Q: What does HSE give for AlF4NO [Pmmn, orthorhombic]?
A: The calculated E_g (direct) is 4.56 eV.

Q: What does HSE give for Al4BaSnTe8 [C2, monoclinic]?
A: The calculated E_g (direct) is 2.37 eV and the bandgap calculated with spin–orbit coupling (SOC) is 1.92 eV.

In the lab, TiO2 (anatase, I41/amd) shows a smallest direct gap of 3.5 eV. In the lab, TiO2 (rutile, P42/mnm) shows a density of 4245 kg/m³ (calculated from lattice parameters).
Task: estimate the HSE result for titania [P321, trigonal].
Answer: calculated E_g (direct) 4.12 eV, ρ 4.36 g cm⁻³ and E_compound − E_competing phases 61 meV atom⁻¹

Q: What does HSEsol give for As4BeGeHgSi [I-4, tetragonal]?
A: The calculated E_g (direct) is 1.47 eV, the bandgap calculated with spin–orbit coupling (SOC) is 0.98 eV, the ρ is 5.94 g cm⁻³ and the E_compound − E_competing phases is 45 meV atom⁻¹.

Q: What does HSE give for dicalcium diarsenate [Imma, orthorhombic]?
A: The calculated E_g (direct) is 3.45 eV, the ρ is 4.78 g cm⁻³ and the E_compound − E_competing phases is 142 meV atom⁻¹.

In experiments on GeSe (Pnma), the smallest direct gap is 1.15 eV (single crystal, room-temperature absorption). In experiments on GeSe (orthorhombic, Pnma), the density is 5.52 g/cm³.
Task: estimate the HSE result for rhombohedral GeSe [R3m].
Answer: calculated E_g (direct) 0.76 eV and ρ 5.39 g cm⁻³

Q: What does HSE give for strontium zirconium selenide [Pnma, orthorhombic]?
A: The calculated E_g (direct) is 0.75 eV.

Task: estimate the HSE result for Au2KNaO4 [C2/m, monoclinic].
Answer: calculated E_g (direct) 3.40 eV

Q: What does r²SCAN give for IK7Pd6Se12 [R3m, rhombohedral]?
A: The calculated E_g (direct) is 0.82 eV.

Task: estimate the HSE result for PtS4Se4Sn3 [P-3m1, trigonal].
Answer: calculated E_g (direct) 1.73 eV

Q: What does HSEsol give for AgGeSbSe3 [Cc, monoclinic]?
A: The calculated E_g (direct) is 1.26 eV, the ρ is 6.19 g cm⁻³ and the E_compound − E_competing phases is 24 meV atom⁻¹.

Task: estimate the HSE result for SrPbLa2Ni2Ru2O12 [P1].
Answer: calculated E_g (direct) 2.14 eV

Task: estimate the HSEsol result for MgTe3 [P2_1/m, monoclinic].
Answer: calculated E_g (direct) 0.78 eV and ρ 5.64 g cm⁻³

Q: What does HSE give for Cu2HfTe3 [C2/m, monoclinic]?
A: The calculated E_g (direct) is 0.71 eV.

Q: What does r2SCAN+rVV10 give for KGaTe2 [C2]?
A: The calculated E_g (direct) is 1.67 eV.

Q: What does r2SCANh give for LuBiS3 [Pnma]?
A: The calculated E_g (direct) is 3.07 eV, the bandgap calculated with spin–orbit coupling (SOC) is 2.31 eV, the ρ is 6.59 g cm⁻³ and the E_compound − E_competing phases is 23 meV atom⁻¹.

Q: What does HSE give for F5KPd [P2_12_12_1, orthorhombic]?
A: The calculated E_g (direct) is 3.68 eV.

Task: estimate the HSE result for Li6BP(PO4)2 [Pm].
Answer: calculated E_g (direct) 1.58 eV

Task: estimate the HSE result for K4O3Zn [Cc, monoclinic].
Answer: calculated E_g (direct) 2.92 eV

Task: estimate the HSE06+D3 result for AsAuSi [R3m, rhombohedral].
Answer: calculated E_g (direct) 1.82 eV, bandgap calculated with spin–orbit coupling (SOC) 0.87 eV, ρ 7.66 g cm⁻³ and E_compound − E_competing phases 102 meV atom⁻¹

Q: What does r²SCAN give for O16Ti5Tl12 [I23, cubic]?
A: The calculated E_g (direct) is 1.52 eV and the bandgap calculated with spin–orbit coupling (SOC) is 1.26 eV.

Experiment gives PbTiO3 (P4mm) a density of 7.78 g/cm³ (ceramic).
Task: estimate the HSEsol result for tetragonal lead titanium oxide.
Answer: calculated E_g (direct) 3.92 eV and ρ 7.95 g cm⁻³

Q: What does HSE give for Cs6Rb2AuTl6In5 [R-3c]?
A: The calculated E_g (direct) is 0.89 eV and the bandgap calculated with spin–orbit coupling (SOC) is 0.54 eV.

In the lab, AgInO2 (R-3m) shows a smallest direct gap of 3.0 eV (3-layer polytype, powder, diffuse reflectance) and a band gap of 2.1 eV (3-layer polytype, powder, diffuse reflectance).
Q: What does HSE give for delafossite silver indium oxide?
A: The calculated E_g (direct) is 2.54 eV, the bandgap calculated with spin–orbit coupling (SOC) is 1.62 eV, the ρ is 7.14 g cm⁻³ and the E_compound − E_competing phases is -30 meV atom⁻¹.